Calculated properties

GFN1-xTB (tight binding) gives Bi3AsSe6 (space group R3m) a V/N of 24.7 Å³/atom.
HSE06 gives Cu3Au-type MnPt3 a V/N of 15.0 Å³/atom. Experiment gives it a volume of 14.83 Å³/atom (diffraction).
r²SCAN-L predicts that trigonal GaIn2N3 (space group P3m1, trigonal) has a V/N of 14.4 Å³/atom.
r2SCAN gives TiCr2SiC4 (space group P3m1) a V/N of 10.9 Å³/atom.